{"formula": "Rb6Te2SeS", "sg": "P3, no. 143", "xc": "r²SCAN+SOC", "volume [Å³ per atom]": 41.7}
{"formula": "magnesium cyanamide", "sg": "R-3m, no. 166", "case": "+0.75% equibiaxial strain in (0001)", "xc": "SevenNet-0 (machine-learned potential)", "volume [Å³ per atom]": 11.3}
{"formula": "half-Heusler TaFeSb", "xc": "r²SCAN", "volume [Å³ per atom]": 17.3}
{"formula": "Ba2CaC3N6", "sg": "C2/m, no. 12", "xc": "GGA-PBEsol", "volume [Å³ per atom]": 17.8}
{"formula": "CuAgHgSnSe4", "sg": "I-4, no. 82", "xc": "SG4", "volume [Å³ per atom]": 25.7}
{"formula": "CsK4CuO2Se", "sg": "P4/mmm, no. 123", "case": "uniaxial [001] strain of -0.75%", "xc": "r²SCAN+D3(BJ)-ATM", "volume [Å³ per atom]": 28.5}
{"formula": "Ta5NbN6", "sg": "I4/mmm, no. 139", "xc": "GGA-PBEsol", "volume [Å³ per atom]": 12.5}
{"formula": "CoBi2O6", "sg": "P-31m, no. 162", "case": "uniaxial [0001] strain of +1.6%", "xc": "r²SCAN+rVV10", "volume [Å³ per atom]": 12.5}
{"formula": "MoIr", "sg": "P4/mmm", "measured": "MoIr (Pmma): volume 14.64 Å³/atom (diffraction)", "xc": "PET-OMat-S (machine-learned potential)", "volume [Å³ per atom]": 15.0}
{"formula": "yttrium sulfide", "sg": "Fddd, no. 70", "measured": "Y2S3 (P21/m): volume 23.57 Å³/atom (293 K, diffraction)", "xc": "PET-OMat-S (machine-learned potential)", "volume [Å³ per atom]": 26.1}
{"formula": "In4As3Sb", "sg": "Pmm2, no. 25", "xc": "GFN1-xTB (tight binding)", "volume [Å³ per atom]": 29.7}
{"formula": "dititanium nitride", "sg": "R-3m, no. 166", "measured": "Ti2N (I41/amd): volume 12.58 Å³/atom (diffraction)", "xc": "PET-OMat-S (machine-learned potential)", "volume [Å³ per atom]": 12.6}